As measured, unstrained Ti2Sn (P63/mmc) has a volume of 17.81 Å³/atom (diffraction).
Q: What does PBEsol give for the Ti-Sn compound Ti$_{2}$Sn (space group P6$_{3}$/mmc) (-1.5% uniaxial deformation along [11-20])?
A: The atomic volume is 17.6 Å³ per atom.

Task: estimate the PBEsol result for the Zn-In compound ZnIn$_{8}$ (space group I4/mmm).
Answer: atomic volume 24.1 Å³ per atom

Task: estimate the r2SCAN+D3(BJ) result for C$_{2}$HCl$_{5}$ (space group Pnma).
Answer: atomic volume 21.2 Å³ per atom

Q: What does PET-OMat-S (machine-learned potential) give for CLa$_{2}$Pb$_{2}$Ru$_{2}$ (space group C2/m)?
A: The atomic volume is 23.3 Å³ per atom.

Task: estimate the PBEsol result for the Ba-La-Y compound BaLa$_{4}$Y$_{4}$ (space group I4/mmm).
Answer: atomic volume 34.1 Å³ per atom

Q: What does BLYP give for AgCd$_{2}$Cu$_{3}$S$_{8}$Si$_{2}$ (space group C2)?
A: The atomic volume is 21.6 Å³ per atom.

Task: estimate the PET-OMat-S (machine-learned potential) result for Sr2CdAsSb (space group Cmc21).
Answer: atomic volume 32.1 Å³ per atom

Task: estimate the HSE06 result for Ge$_{3}$Pt$_{2}$Se$_{5}$ (space group R-3m).
Answer: atomic volume 19.7 Å³ per atom

Measurements on unstrained CuGaSe2 (I-42d) find a volume of 21.76 Å³/atom (293 K, diffraction).
Q: What does PBEsol give for chalcopyrite copper gallium diselenide ((110) biaxial strain, ε = -1.6%)?
A: The atomic volume is 21.3 Å³ per atom.

In the lab, CdS (F-43m) shows a volume of 24.81 Å³/atom (diffraction).
Task: estimate the LDA result for cadmium sulphide (space group R3m).
Answer: atomic volume 23.7 Å³ per atom

Task: estimate the PBEsol result for the indium copper chromium sulfide In$_{2}$CuCrS$_{4}$ (space group Amm2).
Answer: atomic volume 21.9 Å³ per atom

Task: estimate the PBEsol result for the Sr-Ca-Ni-Al compound SrCaNi$_{2}$Al$_{6}$ (space group Amm2).
Answer: atomic volume 18.7 Å³ per atom

Q: What does SevenNet-l3i5+D3(BJ) (machine-learned potential) give for the barium silver lithium selenide BaAgLiSe$_{2}$ (space group Cmme)?
A: The atomic volume is 24.5 Å³ per atom.

Q: What does WC give for the V-Cu compound V$_{2}$Cu (space group Fmmm) ((001) biaxial strain, ε = +2.4%)?
A: The atomic volume is 12.8 Å³ per atom.

In the lab, Cu2ZnGeSe4 (I-42m) shows a volume of 21.73 Å³/atom (diffraction).
Task: estimate the PET-OMAD-S (machine-learned potential) result for wurtzite-stannite copper zinc germanium selenide.
Answer: atomic volume 21.4 Å³ per atom

Task: estimate the SevenNet-0 (machine-learned potential) result for the Ba-Rh-Sn compound BaRh$_{3}$Sn$_{2}$ (space group P6/mmm).
Answer: atomic volume 21.5 Å³ per atom

Q: What does MACE-MPA-0+D3(BJ) (machine-learned potential) give for GeO$_{8}$SiTi$_{2}$ (space group I-4m2)?
A: The atomic volume is 10.2 Å³ per atom.

Task: estimate the MACE-MPA-0+D3(BJ) (machine-learned potential) result for Cu$_{3}$Mg$_{2}$O$_{6}$Sb (space group R-3c) ((10-10) biaxial strain, ε = -1.6%).
Answer: atomic volume 11.8 Å³ per atom

Q: What does PBEsol give for the Mn-Zn-Cd-In compound MnZnCd$_{2}$In$_{3}$ (space group C2/m)?
A: The atomic volume is 21.2 Å³ per atom.

Task: estimate the PET-MAD-S 1.6 (machine-learned potential) result for the Mo-Ni-Ag-Al compound MoNiAg$_{2}$Al$_{6}$ (space group Amm2) (P = 3 GPa).
Answer: atomic volume 14.7 Å³ per atom

Task: estimate the r2SCAN result for Fe2Rh3Ge (space group P-3m1).
Answer: atomic volume 13.5 Å³ per atom

As measured, CuAl2O4 (Fd-3m) has a volume of 9.33 Å³/atom (diffraction).
Q: What does MACE-MPA-0 (machine-learned potential) give for copper aluminate (space group P-42m)?
A: The atomic volume is 12.1 Å³ per atom.

When C6H11NO5 (P1) at ambient pressure is measured, the volume is 8.15 Å³/atom (150 K, diffraction).
Q: What does rVV10 give for C6H11NO5 (space group P1) (at 1 GPa)?
A: The atomic volume is 7.8 Å³ per atom.

Task: estimate the r2SCAN+D3(BJ) result for B$_{2}$O$_{9}$S$_{2}$ (space group C2) ((001) biaxial strain, ε = +1.5%).
Answer: atomic volume 10.7 Å³ per atom